Computed values

Task: estimate the PET-MAD-S 1.6 (machine-learned potential) result for Hf4N3 (space group C2/m).
Answer: mean atomic volume 13.2 A^3/atom

Q: What does optB88-vdW give for ferberite (FeWO4) (space group P2/c) (+2.25% biaxial strain in the (001) plane)?
A: The mean atomic volume is 11.4 A^3/atom.
In experiments on unstrained FeWO4 (P2/c), the volume is 11.66 Å³/atom (diffraction).

Q: What does EAM (force field) give for TiAu₄ (space group I4/m) ([110] axis strained uniaxially by +3%)?
A: The mean atomic volume is 17.5 A^3/atom.

Q: What does TM give for TiZnMg2 (space group P4/mmm)?
A: The mean atomic volume is 17.5 A^3/atom.

Task: estimate the PBEsol result for Mg₂GeO₄ (space group I4̄2d).
Answer: mean atomic volume 12.1 A^3/atom
Experimentally, Mg2GeO4 (Fd-3m) has a volume of 10.01 Å³/atom (diffraction).

Q: What does HSE06 give for MgC₂ (space group P4₂/mnm)?
A: The mean atomic volume is 12.7 A^3/atom.

Q: What does PBEsol give for BaCa₃Te₄ (space group Cmmm)?
A: The mean atomic volume is 33.9 A^3/atom.

Task: estimate the r²SCAN result for Ga₈P₄As₃Sb (space group P3m1).
Answer: mean atomic volume 22.1 A^3/atom

Q: What does HSE06 give for SnCd₃SeTe₃ (space group Amm2)?
A: The mean atomic volume is 33.0 A^3/atom.

Task: estimate the MACE-MPA-0 (machine-learned potential) result for Co₄PtRh₃ (space group R3m) (at 10 GPa).
Answer: mean atomic volume 12.6 A^3/atom

Task: estimate the vdW-DF-cx result for Na₃AlF₆ (space group I4/mmm).
Answer: mean atomic volume 14.6 A^3/atom
As measured, Na3AlF6 (P21/c) has a volume of 11.75 Å³/atom (diffraction).

Task: estimate the r²SCAN result for MnCN₂ (space group P6₃/mmc) (remark: not the ground state).
Answer: mean atomic volume 11.6 A^3/atom

Q: What does PBEsol give for Nb₄Mo₈IrRh₃ (space group Cm) (+1.5% isotropic strain within the (001) plane)?
A: The mean atomic volume is 15.8 A^3/atom.

Q: What does PBEsol give for Cs₂TlAlCl₆ (space group Fm3̄m) (+1.5% isotropic strain within the (111) plane)?
A: The mean atomic volume is 30.5 A^3/atom.

Task: estimate the r²SCAN result for Mg2Pt4B (space group Cmmm) (at 3 GPa).
Answer: mean atomic volume 14.7 A^3/atom

Q: What does MACE-MPA-0 (machine-learned potential) give for Gd₆CoTe₂ (space group P6̄2m)?
A: The mean atomic volume is 27.1 A^3/atom.